DFT results

compound	symmetry	case	theory	remark	result	experiment
indium aluminum nitride (In$_{4}$AlN$_{5}$)	R3m	-	BEEF-vdW	-	formation energy per atom -0.09 eV atom⁻¹	-
CsK2Rb2F5	C2/m	-	PBEsol	-	ε(0) 7.8	-
niobium molybdenum ruthenium carbide (NbMoRuC)	P-6m2	-	r²SCAN	-	bulk resistivity at room temperature 44.3 uOhm cm	-
KHCl2	R-3m	on the lattice of TlHCl2	r²SCAN	-	lowest zone-center optical phonon frequency (negative if imaginary) 60.09 cm^-1; ε$_{∞}$ (isotropic average) 2.000; directionally averaged long-wavelength refractive index 1.414; optical anisotropy Δn (n$_{e}$ − n$_{o}$) 0.171	-
Na$_{2}$TeSOF$_{4}$	Cm	-	r²SCAN	-	lowest zone-center optical phonon frequency (negative if imaginary) 40.01 cm^-1; ε$_{∞}$ (isotropic average) 2.484; directionally averaged long-wavelength refractive index 1.576	-
Sr$_{2}$GeO$_{4}$	P2$_{1}$/m	2 GPa	r2SCAN+D3(BJ)-ATM	-	ε$_{∞}$ (isotropic average) 3.134; directionally averaged long-wavelength refractive index 1.770	-
thenardite-type Ag$_{2}$SO$_{4}$	-	-	GW (G₀W₀@r2SCAN)	-	calculated VBM–CBM gap 3.13 eV	optical gap 3.86 eV (at room temperature, by diffuse reflectance, on a polycrystalline sample)
Ba$_{3}$Sr$_{3}$SSe$_{3}$Te$_{2}$	Cm	-	PBEsol	doubtful	conduction-band effective mass 0.38 m₀	-
MgCdHgZnTe$_{4}$	Pm	-	PBEsol+D3(BJ)	doubtful: it includes the strain energy of another functional's geometry	MgCd$_{2}$ZnTe$_{4}$–MgHg$_{2}$ZnTe$_{4}$ mixing energy (Pmm2 endmembers as reference) 0.358 meV/atom	-
Lu$_{2}$WMo intermetallic	P4mm	-	r²SCAN	-	cell volume per atom 21.4 Å³/atom	-
TiNb$_{2}$Ni$_{2}$Ru intermetallic	I4/mmm	-	HSE06	-	formation energy per atom -0.29 eV atom⁻¹	-
ZrTa$_{2}$Rh$_{9}$ intermetallic	P-3m1	uniaxial [11-20] strain of -2%	HSE06	-	cell volume per atom 14.3 Å³/atom	-
Mg$_{2}$Cu$_{3}$S$_{4}$Te	R3m	uniaxial [0001] strain of +3%, laterally clamped	PBEsol	-	DOS within ~0.2 eV of E$_{F}$ 0.619 states/eV per atom; strain-induced change in total energy 6.154 meV/atom; σ (uniaxial, tension positive) 3.165 GPa	-
B$_{2}$S$_{3}$	Cmc2$_{1}$	uniaxial [100] strain of -0.5%	r2SCAN+D3(BJ)	without LO-TO splitting	highest optical phonon frequency at Γ 729 cm^-1	-
magnesium cobalt nickel carbide (MgCoNi$_{2}$C)	P4/mmm	-	PBEsol+SOC	-	DOS within ~0.2 eV of E$_{F}$ 0.698 states/eV per atom	-
Al2CO	I-42d	-	mTASK	-	calculated min. direct gap 3.425 eV	-